According to DD-r2SCANH, Rb$_2$NaTa$_3$O$_9$ (P-3m1) (constrained to the K$_2$NaTa$_3$O$_9$ lattice) has a calculated lowest direct bandgap of 4.440 eV.

According to HSE12, w-AlN has a calculated lowest direct bandgap of 6.052 eV. Experiment gives it a band gap of 6.2 eV (wurtzite, 300 K, direct).

According to MS2, SrTa$_2$O$_6$ (P4/mmm) has a calculated lowest direct bandgap of 2.907 eV. As measured, SrTa2O6 (orthorhombic, Pnma) has a band gap of 4.4 eV.

According to HSE06, Cu$_2$ZnCl$_4$ (I-42m) has a calculated lowest direct bandgap of 3.176 eV.

According to revTPSS, GaAl2BAs4 (P3m1) has a calculated lowest direct bandgap of 0.169 eV.

According to HSE12s, ordered BeSiP$_{0.5}$Sb$_{1.5}$ (C2) has a calculated lowest direct bandgap of 1.220 eV.

According to HSE06, Cs$_2$SnClBr$_5$ (I4mm) has a calculated lowest direct bandgap of 2.802 eV.

According to BLYP, LiNbS$_3$ (R3c) has a calculated lowest direct bandgap of 1.106 eV.

According to HSE06+D3(BJ), Sc3AsS2Se4 (Cm) (+2.25% uniaxial strain along [010], other dimensions held) has a calculated lowest direct bandgap of 1.629 eV, a total energy per atom referenced to zero strain of 4.131 meV/atom and a σ$_{uniaxial}$ (tensile > 0) of 2.667 GPa.

According to HSE06, orthorhombic ZnSiN$_2$ ([001]–[100] shear strain: +5.4%) has a calculated lowest direct bandgap of 5.087 eV.

At the HSE06 level, RbCd$_2$BO$_3$Br$_2$ (R32) shows a calculated lowest direct bandgap of 4.667 eV.

At the r2SCAN level, Ba$_3$Ti$_2$S$_7$ (I4/mmm) (at 2 GPa) (remark: doubtful: the gap is so narrow that the bands may be crossed or inverted) shows a calculated lowest direct bandgap of 0.305 eV.

According to evGW0@PBEsol, cubic Li$_3$Sb (biaxial ε$_∥$ = +1%, (001) plane) has a calculated lowest direct bandgap of 3.143 eV. Experimentally, Li3Sb (Fm-3m) has a smallest direct gap of 3.1 eV (film, optical).

At the PBEsol level, CsLiSnBr$_4$Cl$_2$ (C2) (biaxial ε$_∥$ = -2%, (001) plane) shows a calculated lowest direct bandgap of 2.242 eV.

According to PBEsol, MgCN2 (R-3m) (+2.25% biaxial strain in the (0001) plane, other dimensions held) has a calculated lowest direct bandgap of 4.345 eV.

According to PBE0, ScBiO3 (Cc) (-3% biaxial strain in the (001) plane) has a calculated lowest direct bandgap of 4.823 eV, a total energy per atom referenced to zero strain of 13.53 meV/atom and a mean in-plane stress (negative in compression) of -5.492 GPa.

At the HSE06 level, Ac$_4$N$_2$Se$_3$ (C2/m) (constrained to the Ac$_4$N$_2$S$_3$ lattice) shows a calculated lowest direct bandgap of 2.192 eV.

At the DD-PBE0 level, KCaBiI$_6$ (P312) shows a calculated lowest direct bandgap of 4.377 eV.

According to DD-r2SCANH, CNH6F (R3m) (+1% biaxial strain in the (0001) plane) has a calculated lowest direct bandgap of 11.78 eV.

According to DD-r2SCANH+SOC, Li$_2$SiSe$_3$ (Cc) has a calculated lowest direct bandgap of 4.236 eV.

At the WC level, ordered Mg$_{0.5}$Zn$_{0.5}$O (P-6m2) shows a calculated lowest direct bandgap of 1.913 eV. In experiments on Mg0.5Zn0.5O (alloy, P63mc), the band gap is 4.5 eV (film).

According to MS-PBEl, RbHS (Cmcm) (at 6 GPa) has a calculated lowest direct bandgap of 3.938 eV.

According to rVV10, Mg$_2$GeZnO$_4$ (Pmm2) (constrained to the Mg$_2$SnZnO$_4$ lattice) has a calculated lowest direct bandgap of 2.059 eV.

According to SOGGA11-X, ordered Cd$_{0.75}$Zn$_{0.25}$O (Pm) ([001]–[010] shear strain: +3.6%) has a calculated lowest direct bandgap of 3.181 eV. In the lab, unstrained Cd0.75Zn0.25O (alloy, Fm-3m) shows an optical gap of 2.8 eV.